{"compound": "tetragonal trinickel phosphide", "method": "r2SCAN+D3", "lattice constant a [Å]": 8.818, "lattice constant c [Å]": 4.306, "measured": "a = 8.955 Å (Ni3P type, 298 K, powder XRD)"}
{"compound": "BaCuTeF", "space_group": "No. 129", "method": "r2SCAN-L", "lattice constant a [Å]": 4.425, "lattice constant c [Å]": 9.403, "measured": "a = 4.43, c = 9.371 Å (cell quoted from ICSD entry 245624)"}